First-principles data

We ran SevenNet-l3i5 (machine-learned potential) on Ta3V3SiGe2 (space group P-62m) and found that its ΔE_f is -0.4 eV per atom. When a KIrS2(11-20) slab (space group #164) (film thickness 14.7 Å) is calculated with DFT (r2SCAN), the surface energy γ is 0.9 J m⁻². We ran DFT-PBEsol on the (010) surface of Ca3Ir2Ge4 (space group C2/m) (4.3 Å film) and found that its electron work function is 3.7 eV. We ran PET-MAD-S 1.6 (machine-learned potential) on BiSb3Te6 (space group #11) and found that its atomic volume is 36 Å3/atom. When the neutral V_{Ti} defect (site 1 of 3) in SrTi2O5 (space group #5) (simulation box of 48 atoms) is calculated with DFT (r2SCAN), the total magnetization of the cell is 2 μ_B and the highest spin moment of any atom is 0.664 μ_B. When a neutral Ge-on-Al antisite (next to 11 Al and 1 Ge) in Al8Ge (space group I4/mmm) (27-atom cell) is calculated with DFT (r2SCAN), the average outward relaxation of the first-neighbor shell around the defect is 0.018 Å and the maximum host-atom displacement Δr_max is 0.105 Å. We ran hybrid DFT (HSE06) on the neutral Sr_{Ba} defect in Ba2Sr7 (space group #162) (Ba-rich environment, 27 atoms per supercell) (remark: doubtful: it includes the strain energy of another functional's geometry) and found that its formation energy is 0.0 eV. We ran DFT-PBEsol on the Fe_{Ru} defect in TiTa3RuCo7 (space group #160) (1 out of 4) (remark: doubtful) and found that its total magnetization of the cell is 8.5 μ_B. We ran hybrid DFT (HSE06) on Y substituting for V in tetragonal zircon BiVO4 (space group I41/amd) (1 in 6) and found that its computed largest eigenvalue gap in the neighborhood of the Fermi level is 2.492 eV and its computed energy separation between the highest filled and lowest empty states is 0.000 eV. We ran HSE06+D3 on Zr2N2AtI (space group #15) and found that its energy of mixing ΔE_mix (reference states: ZrNAt and ZrNI, both in space group Pmmn) is -0.465 meV atom⁻¹. We ran PBEsol+D3(BJ) on a Mg5Zn4Al4(101) slab (space group #87) (film thickness 7.6 Å) (remark: doubtful: it includes the strain energy of another functional's geometry) and found that its surface energy γ is 1.3 J m⁻². When a neutral Fe-on-B antisite (site 1 of 3) in HfFeB4 (space group Cmmm) (24-atom cell, from the pure elements) is calculated with r²SCAN+rVV10, the formation energy is 3.8 eV. When the (010) surface of Sn2Ge3Te5 (space group Cm) (8.5 Å film) is calculated with DFT (r2SCAN), the computed direct band gap is 0.707 eV. In the lab, PrAlGe (I41md) shows a net moment of 0.767 μB/atom (along c, at a low temperature, from the magnetisation, on a single crystal). When PrAlGe (space group #109) is calculated with DFT-PBEsol, the net spin moment is 0.7 μB/atom. We ran r²SCAN+rVV10+SOC on a BaAg2SiSe2Te2(100) slab (space group #5) (film thickness 7.3 Å) (remark: doubtful: it includes the strain energy of another functional's geometry) and found that its surface energy γ is 0.4 J m⁻². When the neutral F_{i} defect in Ge7S2Se3Te2 (space group #8) (pure-element reservoirs, 42-atom supercell) is calculated with r²SCAN+SOC (remark: doubtful: it includes the strain energy of another functional's geometry), the formation energy is -2.4 eV.